Calculated properties

* WP$_2$ [C2/m], -1.2% [001] uniaxial strain: PET-MAD-S 1.6 (machine-learned potential) volume 14.6 Å³ per atom [observed: unstrained WP2 (C2/m): volume = 14.60 Å³/atom (diffraction)]
* Fe$_2$PI [P$\bar{6}$m2]: PBE volume 17.5 Å³ per atom
* ordered Cd$_{0.5}$Zn$_{0.5}$Te [P$\bar{4}$m2]: LDA volume 29.5 Å³ per atom
* trigonal Se, under 4 GPa: PET-MAD-S 1.6+D3(BJ) (machine-learned potential) volume 23.1 Å³ per atom [observed: Se (P3221) at ambient pressure: volume = 27.10 Å³/atom (diffraction)]